{"compound": "Cs3Sb2Br9", "space_group": "P-3m1, trigonal", "method": "SCAN", "lattice constant a [Å]": 7.914, "lattice constant c [Å]": 9.761, "observed": "a = 7.902, c = 9.712 Å (layered vacancy-ordered perovskite, 300 K, powder XRD)"}